Calculated properties

GeY$_2$Sb$_2$Te$_7$ in P3m1 by rev-vdW-DF2 -> enthalpy of formation -0.65 eV/atom
SbSe in Fm$\bar{3}$m by PBE -> density of states N(E) averaged over approximately E$_F$ ± 0.2 eV 0.722 states/eV per atom, mean magnitude of the group velocity on the Fermi surface 10.94 10⁵ m/s
La$_2$S$_2$Te in I4/mmm by PBE -> harmonic average of the effective mass of holes over crystal directions 0.358 m_e
CdZnSeTe in P3m1 by PBE (remark: without LO-TO splitting) -> highest phonon wavenumber at q = 0 (without LO–TO splitting) 193 cm-1
rutile-type tungsten dioxide by LDA+U -> density of states N(E) averaged over approximately E$_F$ ± 0.2 eV 0.246 states/eV per atom
ordered HgS$_{0.25}$Se$_{0.25}$Te$_{0.5}$ in Pm by Stillinger-Weber (force field) -> B$_0$ 48 GPa
KMnP in P4/nmm, ε$_{biax}$ = +3% in the (001) plane, all other strains zero by LDA (remark: not the ground state) -> density of states N(E) averaged over approximately E$_F$ ± 0.2 eV 0.921 states/eV per atom, spin polarization near the Fermi level -57.70 %, maximum atom-resolved spin moment 1.662 μB; vs experiment: unstrained KMnP (P4/nmm): ordered moment = 3.96 μB (powder, for Mn, 12 K, neutron diffraction)
In$_3$NPAs in Cm by MACE-MPA-0 (machine-learned potential) -> B$_0$ 70 GPa
YbPdBi in F-43m by PBE -> enthalpy of formation -0.79 eV/atom
VPt$_2$Si$_3$ in Pmc2$_1$, (001) biaxial strain, ε = -1.2% by r²SCAN -> longest Si bond length in the first coordination shell 2.914 Å, perpendicular strain ε$_⊥$ along the (001) normal 0.791 %
PtAl4 in I4/m by EAM (force field) (remark: without LO-TO splitting) -> highest phonon wavenumber at q = 0 (without LO–TO splitting) 297 cm-1
Cd$_2$SnMgO$_4$ in Pmm2 by PBE -> enthalpy of formation -1.41 eV/atom
ScPt$_3$ in Pm$\bar{3}$m, lattice parameters set to ScGa$_3$ values by PBE (remark: without LO-TO splitting) -> highest phonon wavenumber at q = 0 (without LO–TO splitting) 169 cm-1
Rb$_2$KCrF$_6$ in Fm$\bar{3}$m by PBE -> unit cell dimension a 8.964 Å, D$_{calc}$ 3.468 g/cm³, avg. NN distance r$_{NN}$ 2.245 Å; vs experiment: a = 8.817 Å (diffraction)
zinc-blende ZnSe in F$\bar{4}$3m, (110) biaxial strain, ε = -1.5% by HSE06@PBE -> calculated smallest direct gap 2.376 eV; vs experiment: ZnSe (F-43m): band gap = 2.7 eV (p-type)
HfSnO4 in Cmmm, +1% biaxial strain in the (001) plane, other dimensions held by PET-OMat-S (machine-learned potential) -> strain energy 2.995 meV per atom, mean in-plane stress (negative in compression) 3.687 GPa